Computed values

Na2KPdCl5F (No. 8) / r²SCAN+SOC / volume 23.9 A^3/atom
ZrNi2 (Fd-3m) / r²SCAN+rVV10 / volume 13.6 A^3/atom; vs experiment: volume = 13.84 Å³/atom (diffraction)